We ran r2SCAN+SOC on Pt4Ge (No. 65) and found that its density of states within about 0.4 eV of the Fermi energy is 0.571 states/eV per atom. When ordered Cd0.5Zn0.5S0.25Te0.75 (No. 156) is calculated with DFT-HSE06, the formation energy per atom is -0.58 eV per atom. We ran BEEF-vdW on Ag2ZnSnS4 (No. 121) (+1.5% (001) biaxial strain, out-of-plane dimension fixed) and found that its energy relative to the unstrained structure is 3.138 meV per atom and its average in-plane stress (tensile positive) is 1.454 GPa. We ran DFT-PBEsol on Ba2CrNbSO5 (No. 107) (remark: not the ground state) and found that its lowest Γ-point phonon frequency excluding acoustic modes (imaginary reported as negative) is 42.52 cm⁻¹. We ran DFT-r2SCAN on NiAl (No. 12) and found that its atomic volume is 11.9 A^3/atom. Experimentally, NiAl (Pm-3m) has a volume of 11.96 Å³/atom (diffraction). When RbK4AuSb2 (No. 166) is calculated with vdW-DF3-opt1, the m_h* (harmonic average over directions) is 0.735 m_e. When AlNbO4 (No. 14) (lattice parameters set to ScNbO4 values) is calculated with RS-DDH, the calculated direct band gap is 3.450 eV. We ran DFT (LDA) on Ba2TaSnO6 (No. 225) and found that its atomic volume is 14.5 A^3/atom. We ran SevenNet-0 (machine-learned potential) on Na3Ag2AuF6 (No. 12) (biaxially strained by -0.8% in the (001) plane) and found that its energy relative to the unstrained structure is 0.277 meV per atom and its average in-plane stress (tensile positive) is -0.337 GPa. When HfPdSi (C2/m) is calculated with DFT-r2SCAN, the density of states within about 0.2 eV of the Fermi energy is 0.356 states/eV per atom, the shear modulus (VRH average) is 87.17 GPa, the modulus of elasticity (Hill average) is 225.3 GPa, the energy difference ΔE with respect to the Pnma phase is 89.21 meV per atom, the ν_H is 0.292 and the aggregate compressional wave velocity V_P is 5.252 km s⁻¹. When SbPO2F6 (No. 2) is calculated with SevenNet-l3i5+D3(BJ) (machine-learned potential), the atomic volume is 14.6 A^3/atom. When Ba2LaRuO6 (No. 2) is calculated with DFT-r2SCAN (remark: not the ground state), the net magnetic moment μ is 0.30 μB per atom. We ran DFT-r2SCAN on Cs2SrPb2Se4 (C2/m) (-1.5% biaxial strain in the (001) plane, other dimensions held) (remark: without LO-TO splitting) and found that its maximum zone-center phonon frequency (no LO-TO splitting) is 180 cm⁻¹. When ordered Cd0.75Hg0.25Se (No. 121) is calculated with DFT-HSE06, the calculated direct band gap is 1.037 eV. When SrRhGa (No. 129) (biaxially strained by +1.5% in the (001) plane) is calculated with DFT-PBEsol, the lowest Γ-point phonon frequency excluding acoustic modes (imaginary reported as negative) is 92.94 cm⁻¹. When Ti3RuPd4 (No. 123) is calculated with OFR2, the density of states within about 0.2 eV of the Fermi energy is 0.523 states/eV per atom. When Y2CoAl3 (No. 8) is calculated with DFT-r2SCAN, the electron-phonon interaction constant lambda is 0.788 and the electron mean free path at 300 K is 2.162 nm. We ran PET-OMAD-S (machine-learned potential) on ScHf2B6 (No. 191) (remark: without LO-TO splitting) and found that its maximum zone-center phonon frequency (no LO-TO splitting) is 778 cm⁻¹. We ran MACE-MPA-0 (machine-learned potential) on ordered In0.5Ga0.5Te (No. 123) (pressure: 3 GPa) and found that its atomic volume is 26.9 A^3/atom. When CaSrMgMoO6 (No. 216) is calculated with DFT-HSE06 (remark: doubtful), the m_h* (harmonic average over directions) is 1.285 m_e. We ran DFT-r2SCAN on La3LuS4 (Cmmm) and found that its electron-phonon interaction constant lambda is 0.509 and its electron mean free path at 300 K is 5.373 nm. We ran DFT-HSE06 on Mg3Zn3S4Te2 (No. 156) and found that its calculated bandgap energy is 1.13 eV. When In2GaN3 (No. 164) (biaxially strained by +2% in the (0001) plane) is calculated with DFT-PBEsol, the lowest Γ-point phonon frequency excluding acoustic modes (imaginary reported as negative) is 70.76 cm⁻¹. We ran DFT-r2SCAN on Ge2SiC (No. 25) (+3% (001) biaxial strain, out-of-plane dimension fixed) (remark: doubtful: the k-mesh, or the interpolation on it, may be too coarse) and found that its energy relative to the unstrained structure is 21.65 meV per atom and its average in-plane stress (tensile positive) is 6.789 GPa.